crystal & space group & case & theory & remark & result & measured \\
\hline
Ni$_{3}$Pd$_{3}$GeSi$_{2}$ & P$\bar{6}$ & - & DFT (PBE) & - & N(E) within ~0.2 eV of E$_{F}$ 0.247 states/eV per atom & - \\
Al$_{2}$GaInN$_{4}$ & R3m & - & PET-OMAD-S (machine-learned potential) & - & atomic volume 11.9 Å³/atom & - \\
graphite (C) & P63/mmc & - & DFT-LDA & - & atomic volume 8.3 Å³/atom & volume 8.82 Å³/atom (diffraction) \\
ordered Mg$_{0.5}$Zn$_{0.5}$Se & R3m & -1.5% axial strain in the [0001] direction & PET-OMAD-S+D3(BJ) (machine-learned potential) & - & E(ε) − E(0) 1.194 meV/atom; applied uniaxial stress (σ > 0 for tension) -1.076 GPa & - \\
Al$_{3}$MnO$_{6}$ & R3 & - & MACE-MPA-0 (machine-learned potential) & - & atomic volume 9.2 Å³/atom & - \\
AlIn3SbN3 & R3m & - & MACE-MPA-0 (machine-learned potential) & - & atomic volume 18.1 Å³/atom & - \\
B2 AgSc & - & - & DFT (PBEsol) & - & ρ 6.555 g/cc; average nearest-neighbor distance 2.930 Å; unit-cell edge length a 3.383 Å; mean Ag-site bond distance (CN = 8) 2.930 Å & a = 3.412 Å (CsCl type, 298 K) \\
α-cristobalite GeO2 & P41212 & - & DFT-LDA & doubtful: it includes the strain energy of another functional's geometry & formation enthalpy -1.83 eV/atom & GeO2 (phase not stated): formation enthalpy -580 kJ/mol, or -2 eV/atom (298 K) \\
Ge$_{2}$Si & Imm2 & at p = 4 GPa & HSE06 hybrid DFT & - & computed smallest valence-to-conduction band gap at the same k-point 1.693 eV & - \\
Al$_{4}$Ni$_{2}$Ru$_{2}$Mo & P3m1 & lattice fixed to that of MoRu$_{2}$Pt$_{2}$Al$_{4}$ & r2SCAN meta-GGA & - & average nearest-neighbor distance 2.477 Å; mean Ni-site bond distance (CN = 8) 2.531 Å & - \\
SnPb$_{2}$S$_{3}$ & Immm & - & DFT (PBEsol) & - & atomic volume 25.0 Å³/atom & - \\
hexagonal GaInO$_{3}$ & - & - & DFT (PBE) & - & computed energy gap 1.58 eV & GaInO3 (β-Ga2O3 type, C2/m): band gap 3.3 eV (approximate) \\
CoFe$_{7}$ & Pmmm & - & PET-OMat-S (machine-learned potential) & - & incompressibility 36 GPa & - \\
iridium diselenide & P$\bar{3}$m1 & - & rev-vdW-DF2 & - & frequency of the lowest Γ-point optical mode (negative values denote imaginary frequencies) 149.7 1/cm & - \\
CsSrF3 & Pm-3m & - & PET-OMat-S (machine-learned potential) & - & atomic volume 22.5 Å³/atom & - \\
TiNiGeSi & Pmn21 & - & PET-OMat-S (machine-learned potential) & - & atomic volume 13.9 Å³/atom & - \\